crystal & space group & system & lab value & method & remark & result \\
\hline
Ta2Nb4AsP5 & Cm & neutral P vacancy (site 2 of 5), 36-atom cell, from the pure elements & - & PBE & doubtful: it includes the strain energy of another functional's geometry & defect formation energy 4.1 eV \\
B2 NiAl & - & - & formation enthalpy = -117.6 kJ/mol (298 K, solid alloy from solid Ni and Al) & PBEsol & - & formation energy per atom -0.7 eV atom⁻¹ \\
Au & Fm-3m & (111) surface, 14.4 Å film & Au (Fm-3m): mean surface energy = 1.41 J/m² (near melting point) & r2SCAN & doubtful: it includes the strain energy of another functional's geometry & surface formation energy 0.9 J/m^2 \\
orthorhombic ordered Sc$_{0.8}$In$_{0.2}$N & Immm & (010) facet, 9.0 Å slab & - & LDA & - & ionization energy 4.2 eV \\
orthorhombic MoGe$_2$ & - & - & volume = 15.65 Å³/atom (diffraction) & PBEsol & - & V/N 15 Å^3/atom \\
chalcopyrite GaP$_{0.5}$As$_{0.5}$ & I$\bar{4}$2d & (110) facet, 17.7 Å slab & bulk GaP0.5As0.5 (alloy, F-43m): band gap = 2.0 eV (300 K) & HSE06@PBE & - & calculated band-gap energy 1.6 eV \\
monoclinic CoAuSb$_4$ & P2/m & (110) facet, 9.5 Å slab & - & PBE & doubtful: it includes the strain energy of another functional's geometry & surface formation energy 0.6 J/m^2 \\
beta-InSe & - & free-standing 2D crystal, 1L & - & PBE+D3(BJ) & - & ionization energy 6.0 eV \\
triclinic Al$_3$Ga$_5$Te$_2$Se$_2$S$_4$ & P1 & - & - & PBEsol & - & directionally averaged hole effective mass (harmonic mean) 0.800 m_0; mixing energy relative to Al$_4$TeSeS$_2$ and Ga$_4$TeSeS$_2$ in the Pm structure -20.51 meV atom⁻¹ \\
orthorhombic VTa$_3$Si$_4$ & Pmm2 & point defect W$_{\mathrm{Ta}}$ (site 2 of 3), x_W = 8.33% & - & LDA & - & a 3.116 angstrom; unit cell dimension b 7.881 angstrom; cell parameter along the c axis 4.784 angstrom; mean dopant–neighbour distance over the 12 closest atoms 2.761 angstrom; lattice volume change on a per-atom basis -0.509 % \\
rhombohedral ordered CaSe$_{0.5}$Te$_{0.5}$ & R$\bar{3}$m & - & - & PET-OMAD-S (machine-learned potential) & - & V/N 28 Å^3/atom \\
Ta2AsP & Imm2 & - & - & LDA & - & electronic density of states near the Fermi level (within about 0.2 eV) 0.131 states/eV per atom; shear modulus (VRH average) 118.4 GPa; VRH Young's modulus 299.8 GPa \\
MnFeNi2 & I-4m2 & (100) surface, 3.6 Å film & - & LDA & - & net magnetization 2.2 μB/atom \\
GeSi2 & C2/m & (100) surface, 11.8 Å film, hydrogen-capped & - & MS2 & - & EA 3.5 eV \\
1T-HfSe$_2$ & - & free-standing 2D crystal, 2 monolayers & - & LDA & - & ionization energy 5.5 eV \\
wurtzite InP & P63mc & (10-10) surface, 7.1 Å film & InP (F-43m): ionisation energy = 5.75 eV & PBE & - & ionization energy 5.1 eV \\